DFT results

Calculations on 6H-perovskite Ba₃CoSb₂O₉ with r2SCAN yield a largest atomic spin magnetic moment of 2.700 Bohr magnetons. In experiments on it, the ordered moment is 1.35 μB (6-layer polytype, for Co, 2.3 K, powder neutron diffraction).
With SevenNet-l3i5 (machine-learned potential), we obtain for HfZr₂TiN₄ (hafnium zirconium titanium nitride) (Pmm2, no. 25) a frequency of the lowest Γ-point optical mode (negative values denote imaginary frequencies) of 119.6 cm^-1.
Calculations on Sc₅GaN₆ (scandium gallium nitride) (C2/m, no. 12) with PBEsol yield a frequency of the lowest Γ-point optical mode (negative values denote imaginary frequencies) of 103.0 cm^-1.
Calculations on Y₃AlN₄ (yttrium aluminum nitride) (R3̄m, no. 166) (same cell size and shape as Y₃ScN₄) with PBE yield a calculated energy gap of 0.5 eV.
With LDA, we obtain for Bi2S3 (Pnma) (+1% uniaxial strain along [010]) a harmonic mean of the directional hole effective masses of 1.490 m0.
With PET-MAD-S 1.6 (machine-learned potential), we obtain for cubic perovskite CaMoO₃ a longitudinal sound velocity vl (polycrystalline) of 7.314 km s⁻¹, a transverse sound velocity vt of the polycrystalline aggregate of 3.447 km s⁻¹ and a θD from elastic constants of 503.0 K.
With GFN1-xTB (tight binding), we obtain for CoNi4Si10 (R-3m) (-2.25% uniaxial strain along [0001]) an energy difference ΔE with respect to the unstrained lattice of 1.972 meV per atom and a uniaxial stress (+ tensile, − compressive) of -1.997 GPa.
With MACE-MPA-0 (machine-learned potential), we obtain for the Co-Cu compound CoCu (Pm3̄m, no. 221) (remark: without LO-TO splitting) a highest-frequency Γ mode without LO–TO splitting of 236 cm^-1.
With PBE, we obtain for Li₄Sb₃Br₃ (Cm, no. 8) a formation energy from the elements of -0.9 eV/atom.
With PBE+D3(BJ), we obtain for Pt₃TeSe₅ (P3m1, no. 156) a formation energy from the elements of -0.4 eV/atom.
Calculations on La₂I₃Br₃ (P6̄, no. 174) with PBEsol yield a frequency of the lowest Γ-point optical mode (negative values denote imaginary frequencies) of 60.15 cm^-1.
With PBEsol, we obtain for In₂GaAlN₄ (indium gallium aluminum nitride) (Pc, no. 7) a shortest N–neighbor distance in the first coordination shell of 1.901 Å and a distance from N to its farthest first-shell neighbor of 2.155 Å.
Calculations on CdP₂ (cadmium diphosphide) (P2₁/c, no. 14) with PBE+D3 yield a harmonic mean of the directional hole effective masses of 0.350 m0.
Calculations on CaMg₂Sb₂ (calcium magnesium antimonide) (P3̄m1, no. 164) ((101̄0) in-plane biaxial strain of +2.4%, no out-of-plane cell relaxation) with PBEsol yield a frequency of the lowest Γ-point optical mode (negative values denote imaginary frequencies) of 73.00 cm^-1, an average electronic part of the relative permittivity of 10.70 and a mean long-wavelength refractive index of 3.271.
Calculations on TaGeSi (I4mm, no. 107) ((001)-plane biaxial strain: +0.75%) with PBE yield an average volume per atom of 16 Å³/atom.
With PBEsol, we obtain for HfZrN₂ (hafnium zirconium nitride) (P6̄m2, no. 187) (remark: doubtful) a total density of states (TDOS) at EF of 0.286 states/eV per atom and a mean carrier speed at the Fermi energy of 4.664 10⁵ m/s.
Calculations on kieserite-type H₂FeSO₅ (sheared by +1.5% between the [100] and [010] axes) with r2SCAN (remark: not the ground state) yield an average nearest-neighbor distance of 1.375 Å, a shortest O–neighbor distance in the first coordination shell of 0.986 Å and a distance from O to its farthest first-shell neighbor of 1.768 Å.
Calculations on CoNiO₂ (cobalt nickel oxide) (P2/m, no. 10) ((010)-plane biaxial strain: -3%) with CHGNet 0.3.0 (machine-learned potential) (remark: doubtful) yield an energy difference ΔE with respect to the unstrained lattice of 9.034 meV per atom and a mean biaxial stress (tension positive) of -5.378 GPa.
Calculations on rock-salt cobalt(II) oxide (Fm3̄m, no. 225) with r2SCAN (remark: not the ground state) yield an average volume per atom of 9 Å³/atom. Experiment gives it a volume of 9.68 Å³/atom (diffraction).
With CHGNet 0.3.0 (machine-learned potential), we obtain for ST12 germanium (-1.2% [110] uniaxial strain) (remark: doubtful: it relaxed to a cell whose proportions differ from the given one's by over 8%) an energy difference ΔE with respect to the unstrained lattice of 0.149 meV per atom and a uniaxial stress (+ tensile, − compressive) of -0.197 GPa.
With rSCAN, we obtain for a sheet of WPCl (+1% biaxial strain in its plane) (remark: doubtful) an ionization potential of 6.5 eV.
Calculations on Zr₂Si (dizirconium silicide) (R3̄m, no. 166) with rev-vdW-DF2 yield a density of electronic states g(E) within roughly 0.2 eV on either side of the Fermi level of 0.412 states/eV per atom, a mean carrier speed at the Fermi energy of 2.802 10⁵ m/s, a modulus of rigidity (Hill average) of 34.89 GPa, an E_VRH of 93.69 GPa, a C11 of 122.8 GPa and a C12 of 88.17 GPa.
Calculations on ZrTiO4 (P21212) with PBE yield an average volume per atom of 12 Å³/atom.
Calculations on the Nb-W-Mo compound Nb₂W₂Mo₃ (R3m, no. 160) with PET-OMat-S (machine-learned potential) yield a frequency of the lowest Γ-point optical mode (negative values denote imaginary frequencies) of 28.78 cm^-1.
Calculations on HgAs₂O₆ (P3̄1m, no. 162) with PBE yield an average volume per atom of 12 Å³/atom. As measured, it has a volume of 11.28 Å³/atom (293 K, diffraction).
Calculations on SrSiCO (P3m1, no. 156) with PBEsol yield a calculated energy gap of 0.0 eV.
With r2SCAN, we obtain for hcp silver (P6₃/mmc, no. 194) ((0001) in-plane biaxial strain of -3.6%, no out-of-plane cell relaxation) a frequency of the lowest Γ-point optical mode (negative values denote imaginary frequencies) of 69.60 cm^-1.
Calculations on TiO₂ (titanium dioxide) (P3₂21, no. 154) (same cell size and shape as SnO₂) with LDA yield a harmonic mean of the directional hole effective masses of 1.891 m0. Measurements on unstrained TiO2 (anatase, I41/amd) find a hole mass of 0.8 m_e (298 K).
With PBEsol, we obtain for MoSiC₂ (P3m1, no. 156) (+3% [0001] uniaxial strain) (remark: without LO-TO splitting) a highest-frequency Γ mode without LO–TO splitting of 780 cm^-1.
With LDA, we obtain for CsSb₂Se₆ (Fd3̄m, no. 227) (under 4.5 GPa pressure) a calculated energy gap of 0.0 eV.
Calculations on the Lu-Y-Fe compound Lu₂YFe (Pnma, no. 62) with PBE yield a cell parameter a of 7.008 Å, a unit-cell edge length b of 8.953 Å and a cell length c of 6.161 Å.
With rSCAN, we obtain for Hf3Nb3C4 (P3m1) a density of electronic states g(E) within roughly 0.2 eV on either side of the Fermi level of 0.594 states/eV per atom.